NiMo₂ (I4/mmm) was studied in PET-OMat-S (machine-learned potential), where its shear modulus (VRH average) equals 49.03 GPa, its isotropic Young's modulus in the Voigt–Reuss–Hill (VRH) scheme equals 136.8 GPa, its single-crystal elastic constant C11 equals 288.9 GPa, its single-crystal elastic constant C12 equals 225.9 GPa, its single-crystal elastic constant C13 equals 168.8 GPa and its single-crystal elastic constant C33 equals 266.1 GPa.
A 2D sheet of SnO was studied in r2SCAN, where its conduction-band effective mass equals 0.96 m_e.
Within GW (G0W0@LDA), CuAu-ordered GaAs₀.₅P₀.₅ is found to have a calculated lowest direct band-gap energy E_dir of 1.603 eV. As measured, GaAs0.5P0.5 (alloy, F-43m) has a smallest direct gap of 2.04 eV (polycrystal, 1e+17 carriers per cm³, 300 K, electroreflectance).
Within PBEsol, Ca2ZrTiO6 (Amm2) (remark: doubtful) is found to have a hole effective mass m_h* harmonically averaged over directions of 1.614 m_e.
Within PET-OMat-S (machine-learned potential), a 2D sheet of MgGeI₄ (on the lattice of CdGeI4) (remark: without LO-TO splitting) is found to have a top zone-centre optical mode of 223 cm⁻¹.
Within PBE, MnFeNi₂ (I4̄m2) (+3.6% biaxial strain in the (001) plane) (remark: not the ground state) is found to have a DOS near E_F (about ±0.2 eV) of 0.939 states/eV per atom, a mean carrier speed at the Fermi energy of 2.167 10⁵ m/s, a degree of spin polarisation around E_F of -12.83 % and a max. atomic spin moment m_s of 3.023 Bohr magnetons.
Within SevenNet-0 (machine-learned potential), ilmenite-type MgSnO₃ (R3̄) (+0.75% uniaxial strain along [0001]) is found to have an E_strained − E_unstrained of 0.325 meV/atom and a longitudinal stress in uniaxial tension (+) or compression (−) of 1.195 GPa.
Within PET-OMat-S (machine-learned potential), ordered Sn₀.₃₇₅Ge₀.₆₂₅ (P3m1) (+0.5% biaxial strain in the (0001) plane) is found to have an E_strained − E_unstrained of 0.490 meV/atom and a direction-averaged in-plane stress σ_ip (positive for tension) of 0.553 GPa.
BaSrTi₂O₆ (P4mm) (on the lattice of SrPbTi2O6) was studied in PBEsol, where its average nearest-neighbor distance equals 2.073 Å and its mean Ba-site bond distance (CN = 8) equals 2.760 Å.
Within PBE, open-framework Si (Si24) is found to have a B_0 of 77 GPa. In the lab, it shows a bulk modulus of 91 GPa (powder, synchrotron X-ray diffraction in a diamond anvil cell).
Pb2SSe (R-3m) (+1.5% biaxial strain in the (0001) plane) was studied in PET-MAD-S 1.6 (machine-learned potential), where its E_strained − E_unstrained equals 2.611 meV/atom and its direction-averaged in-plane stress σ_ip (positive for tension) equals 0.960 GPa.
Within LDA, Janus SnSSe (P3m1) (+1.5% biaxial strain in the (0001) plane) is found to have a minimum optical phonon frequency ω_min at the Γ point (imaginary modes negative) of 148.8 cm⁻¹.